Task: estimate the r²SCAN+rVV10 result for Y8GeP3Te3 (R-3m).
Answer: volume 27 Å³ per atom

Experiment gives NaFe2(HPO4)(PO4) (P-1) a volume of 12.91 Å³/atom (293 K, diffraction).
Q: What does r²SCAN+U give for NaFe2(HPO4)(PO4) (P-1)?
A: The volume is 13 Å³ per atom.

Q: What does r2SCAN meta-GGA give for Y2Rh3GaGe4 (P-4m2)?
A: The volume is 18 Å³ per atom.

Q: What does r2SCAN meta-GGA give for Ag2Au3Ga2 (C2/m)?
A: The volume is 18 Å³ per atom.